DFT results

Task: estimate the RPBE result for the FeSi-type RuSi (001) surface (P213) (9.5 Å film).
Answer: vacuum work function 4.64 eV

Q: What does SCAN give for a 2D sheet of BiTaSe4?
A: The vacuum work function is 5.48 eV.

Q: What does DFT (PBE) give for a thin (001)-oriented layer of NiSi (about 8 Å thick, with Pt for the outermost Ni)?
A: The vacuum work function is 4.69 eV.

Task: estimate the DFT-LDA result for a sheet of GeSb2Se4 (R3m) (2 layers) (remark: doubtful).
Answer: vacuum work function 5.75 eV

Task: estimate the rev-vdW-DF2 result for the (001) surface of orthorhombic PtSi (Pnma) (11.8 Å film).
Answer: vacuum work function 4.91 eV
Experiment gives PtSi (Pnma) a work function of 5.4 eV (300 K).

Task: estimate the r2SCAN+D3(BJ) result for the (111) surface of fluorite-type LuH2 (Fm-3m) (14.5 Å film).
Answer: vacuum work function 2.87 eV

Q: What does DFT (PBEsol) give for the NbWMoSi6 (100) surface (Fmm2) (9.1 Å film)?
A: The vacuum work function is 4.20 eV.

Q: What does r2SCAN meta-GGA give for the Ag2GaSn (11-20) surface (P-6m2) (9.7 Å film)?
A: The vacuum work function is 4.28 eV.

Task: estimate the PBE+D3(BJ) result for the (001) surface of AgO (P21/c) (5.4 Å film).
Answer: vacuum work function 6.01 eV

Q: What does DFT (PBE) give for the (11-20) surface of Y3C2I (P-3m1) (5.6 Å film)?
A: The vacuum work function is 3.00 eV.

Q: What does DFT (PBE) give for the rhombohedral Sb (0001) surface (14.7 Å film)?
A: The vacuum work function is 4.20 eV.
In the lab, Sb (R-3m) shows a work function of 4.7 eV.

Q: What does r2SCAN+rVV10 give for the (010) surface of V3Ga (Cmmm) (6.2 Å film)?
A: The vacuum work function is 4.71 eV.

Task: estimate the r2SCAN meta-GGA result for the Sc2Ta2GaAs (110) surface (F222) (9.1 Å film).
Answer: vacuum work function 3.70 eV

Q: What does WC give for the hexagonal NiTe (10-10) surface (3.4 Å film)?
A: The vacuum work function is 4.31 eV.

Task: estimate the vdW-DF2 result for the gray As (11-20) surface (R-3m) (17.1 Å film).
Answer: vacuum work function 4.90 eV
In experiments on As (R-3m), the work function is 3.75 eV (polycrystal, not well substantiated, photoelectric).

Q: What does r2SCAN meta-GGA give for the (001) surface of MoSi (P213) (7.3 Å film)?
A: The vacuum work function is 4.19 eV.

Task: estimate the DFT (PBE) result for the TaAl12 (001) surface (Im-3) (7.7 Å film).
Answer: vacuum work function 4.17 eV

Task: estimate the BLYP result for the (110) surface of Fe2CoPd (P4/mmm) (7.8 Å film).
Answer: vacuum work function 4.04 eV

Task: estimate the DFT (PBEsol) result for a 2D sheet of Mn2P2As3Cl3 (P31m) (1 layer) (remark: doubtful).
Answer: vacuum work function 5.78 eV

Task: estimate the DFT-LDA result for Zr incorporated on the Hf sublattice in a sheet of HfPtSe2Te2 (1 in 6) (remark: doubtful).
Answer: vacuum work function 4.56 eV

Task: estimate the LDA+SOC result for the Pd (001) surface (5.8 Å film).
Answer: vacuum work function 5.51 eV
As measured, Pd (Fm-3m) has a work function of 5.12 eV (given as chemical potential of solid metal).

Q: What does DFT (PBEsol) give for the fluorite-type CoSi2 (111) surface (Fm-3m) (12.3 Å film)?
A: The vacuum work function is 5.07 eV.
In experiments on CoSi2 (Fm-3m), the work function is 4.4 eV.

Task: estimate the revPBE+D3 result for I incorporated on the Se sublattice in a sheet of GeSSe (1 in 12) (remark: doubtful).
Answer: vacuum work function 5.58 eV

Q: What does DFT (PBE) give for the TiMo (100) surface (Cmmm) (4.8 Å film)?
A: The vacuum work function is 3.54 eV.

Q: What does DFT (PBEsol) give for the (0001) surface of Ti3Ag (P63/mmc) (4.8 Å film)?
A: The vacuum work function is 4.28 eV.

Q: What does DFT (PBE) give for the MnTe (11-20) surface (P63/mmc) (4.2 Å film) (remark: not the ground state)?
A: The vacuum work function is 4.78 eV.
Experimentally, MnTe (P63/mmc) has a work function of 5.14 eV (film, UPS).

Q: What does PW91 give for a (10-11) film of In (about 12 Å thick, with Sb for the outermost In)?
A: The vacuum work function is 4.46 eV.

Task: estimate the BLYP result for the PdNi5Al6 (001) surface (C2/m) (12.3 Å film).
Answer: vacuum work function 4.09 eV

Task: estimate the DFT (PBE) result for the Ni2InBi (100) surface (Pmn21) (6.1 Å film).
Answer: vacuum work function 4.35 eV

Task: estimate the DFT (PBE) result for the (110) surface of AgSn2 (I4/mmm) (6.8 Å film).
Answer: vacuum work function 4.24 eV

Task: estimate the DFT (PBEsol) result for a sheet of Hf2Zr2SeS3Te4.
Answer: vacuum work function 4.98 eV

Task: estimate the vdW-DF result for a 2D sheet of VSe2 (P-3m1) (1 layer).
Answer: vacuum work function 5.02 eV
Experiment gives VSe2 (P-3m1) a work function of 5 eV (film, 1 layer, 300 K, synchrotron photoemission).